Compound & Space group & Case & Theory & Calculated band gap [eV] & observed \\
\hline
TlAgTeCl6 & P312 & - & HSE06 & 2.98 & - \\
Ba2HfSnO6 & P4/mmm & - & HSE06 & 4.05 & - \\
tetragonal PdCdF4 & #140 & - & HSE06 & 3.37 & - \\
tetragonal PdBaC2 & #129 & - & HSE06 & 1.50 & - \\
monoclinic FeCs2SbSe4 & #12 & - & r²SCAN+rVV10 & 1.12 & - \\
VO(OH) & Pmn21 & - & HSE06 & 1.85 & - \\
orthorhombic HgTl2F4 & #65 & - & HSE06 & 2.74 & - \\
tetragonal MgTl2F4 & #139 & - & G0W0 with spin-orbit coupling & 5.91 & - \\
tetragonal Sn3Ca6S10 & #119 & - & r2SCAN & 0.00 & - \\
monoclinic In2Hg3Te4 & #15 & - & HSE06 & 0.99 & - \\
Mg2SiS4 & I-42m & - & r²SCANh & 4.76 & - \\
tetragonal V2YLaO8 & #119 & start: r²SCAN & GW (G0W0 from r²SCAN) & 5.14 & - \\
GdCl2 & P2/c & - & r²SCAN+rVV10 & 0.00 & - \\
tetragonal TiZn2O4 & #95 & - & r2SCAN & 2.79 & TiZn2O4 (cubic inverse spinel, Fd-3m): optical gap = 3.44 eV (direct Tauc plot, phase assigned within multiphase powder, diffuse reflectance Tauc plot) \\
EuMn2P2 & P-3m1 & - & r2SCAN & 0.00 & band gap = 0.68 eV (trigonal CaAl2Si2-type, single crystal, 300 K, FTIR transmission) \\
vacancy-ordered double perovskite PtCs2Cl6 & - & - & HSE06 & 3.31 & optical gap = 2.16 eV (powder) \\
monoclinic Ac3YTe6 & #11 & - & HSE06 & 0.88 & - \\
Li3CuMo2O8 & R-3m & - & r2SCAN & 1.22 & - \\
tetragonal BiCaCs & #129 & - & HSEsol & 1.63 & - \\
cubic Tl3PtI & #221 & - & HSE06 & 0.00 & - \\
LaVON2 & Pma2 & - & HSE06 & 0.82 & - \\
tetragonal GaCuSiSe4 & #82 & - & HSE06 with spin-orbit coupling & 2.52 & - \\
orthorhombic TcLiNaO4 & #74 & - & HSE06 & 1.39 & - \\
Eu2O2Br & C2/m & - & r²SCAN+rVV10 & 0.00 & - \\
trigonal HfZnTeO6 & #150 & - & r²SCANh & 4.88 & - \\
rhombohedral RbSb2O3I & #160 & - & HSE06 & 3.41 & - \\
RbLuMgF6 & F-43m & - & DD-r²SCANH with spin-orbit coupling & 13.17 & - \\
monoclinic ScLaOSe2 & #11 & - & HSE06 & 2.29 & - \\
orthorhombic RuSe2 & #58 & - & HSE06 & 1.38 & RuSe2 (Pa-3): optical gap = 1.0 eV (298 K) \\
tetragonal PdMnTe & #129 & - & r²SCAN+rVV10 & 0.00 & - \\
LiSrBO3 & C2/m & - & HSE06 & 5.85 & LiSrBO3 (P21/c): optical gap = 5.81 eV (powder, sol-gel phosphor host, Gd-doped samples studied, diffuse reflectance) \\
monoclinic CuSO4 & #15 & - & r2SCAN & 1.80 & - \\